Computed values

We ran DFT (r2SCAN) on K2MgBeF6 (#225) and found that its formation energy per atom is -3.36 eV/atom.

Measurements on KFeSe2 (C2/c) find a Néel temperature of 310 K (single crystal). We ran r2SCAN linear response, Monte Carlo on KFeSe2 (#15) (transition: Néel) and found that its Néel temperature from linear-response theory is 337 K.

When KSbF6 (#148) is calculated with DFT (r2SCAN), the V/N is 18.3 Å³/atom.

We ran hybrid DFT (HSE06) on Y3SbTe3 (#160) and found that its calculated minimum vertical gap between the valence and conduction bands is 1.62 eV.

When CaMn2F6 (#139) is calculated with r2SCAN+U, the formation energy per atom is -3.36 eV/atom.

Measurements on GeAs (tetragonal high-pressure phase (distorted NaCl), quenched, I4mm) find a density of 6.1 g/cm³ (X-ray density). We ran r2SCAN+D4 on GeAs (#225) and found that its D_calc is 6.40 g/cm3, its energy relative to competing phases is 186 meV per atom and its electronic DOS g(EF) is 0.29 per eV per atom.

When HfNi (#227) is calculated with DFT (r2SCAN), the net magnetization is 0.00 μB/atom.

When Ir5Pt4Pb (#123) is calculated with DFT-PBE, the compression modulus is 233 GPa.

When Cs4Na2Tl2Pb7 (#5) is calculated with DFT (r2SCAN), the D_calc is 5.70 g/cm3 and the energy relative to competing phases is 28 meV per atom.

When Pb2AlTaO6 (Fm-3m) is calculated with hybrid DFT (HSE06), the calculated Eg is 3.76 eV.

We ran hybrid DFT (HSE06) on Na6Hg5O8 (C2/m) and found that its calculated Eg is 2.64 eV.

When YZr2SbO4 (#123) is calculated with DFT (r2SCAN), the energy relative to competing phases is 58 meV per atom and the electronic DOS g(EF) is 0.21 per eV per atom.

We ran DFT (r2SCAN) on LiMn8Ge3 (#71) and found that its formation energy per atom is -0.13 eV/atom.

In the lab, PtSn2 (Fm-3m) shows a volume of 22.19 Å³/atom (diffraction). When fluorite-type PtSn2 (Fm-3m) is calculated with DFT-PBE, the V/N is 23.5 Å³/atom.

We ran DFT (r2SCAN) on BaPtPb3 (#107) and found that its V/N is 30.0 Å³/atom.

When CoF3 (#15) is calculated with r2SCAN+U, the calculated Eg is 2.44 eV.

As measured, MnV2O6 (C2/m) has a volume of 11.39 Å³/atom (diffraction). When MnV2O6 (#5) is calculated with r2SCAN+U, the V/N is 17.4 Å³/atom.

We ran DFT-PBE on Sr3SbO (#221) and found that its V/N is 27.1 Å³/atom.

We ran hybrid DFT (HSE06) on BaSr3S2F4 (#6) and found that its V/N is 21.8 Å³/atom.

We ran DFT-PBE on LaMnCuGe2 (#119) and found that its V/N is 18.9 Å³/atom.

When MnHfTaO6 (P42nm) is calculated with DFT-PBE, the D_calc is 7.91 g/cm3, the energy relative to competing phases is 47 meV per atom and the atomization energy per atom is 6.80 eV/atom.

We ran DFT (r2SCAN) on Nb2W7In (P4/mmm) (no spin) and found that its D_calc is 15.63 g/cm3, its atomization energy per atom is 7.06 eV/atom and its electronic DOS g(EF) is 0.773 per eV per atom.

When Nb3Se2I4 (#9) is calculated with a study of an altermagnet's splitting in HSE06 (with r2SCAN+rVV10's k-mesh correction) (remark: from a coarse k-mesh), the average altermagnetic splitting ⟨ΔE⟩ from HSE06 is 0.061 eV.

As measured, BaCO3 (Pnma) has a density of 4.3 g/cm³ (synthetic). We ran DFT-PBE on BaCO3 (P213) and found that its D_calc is 4.06 g/cm3, its energy relative to competing phases is 63 meV per atom and its atomization energy per atom is 6.05 eV/atom.

We ran DFT-PBE on LuFe3B2 (#191) and found that its D_calc is 9.16 g/cm3, its energy relative to competing phases is 12 meV per atom, its atomization energy per atom is 5.63 eV/atom and its electronic DOS g(EF) is 0.85 per eV per atom.

We ran DFT-PBE on Mg2SiS4 (#82) and found that its formation energy per atom is -1.06 eV/atom.

We ran r2SCAN+rVV10 on As2S3 (#161) and found that its net magnetization is 0.00 μB/atom.

When CuCo(CN)2 (Cc) is calculated with DFT (r2SCAN), the net magnetization is 0.00 μB/atom.

We ran hybrid DFT (HSE06) on Rb3Hg2F7 (I4/mmm) and found that its calculated Eg is 3.02 eV.

When YbRe2 (#194) is calculated with DFT (r2SCAN), the formation energy per atom is -0.12 eV/atom.

When ScNiB2 (#62) is calculated with DFT (r2SCAN), the V/N is 10.2 Å³/atom.

When RaThBr6 (P-31c) is calculated with hybrid DFT (HSE06), the calculated minimum vertical gap between the valence and conduction bands is 5.51 eV.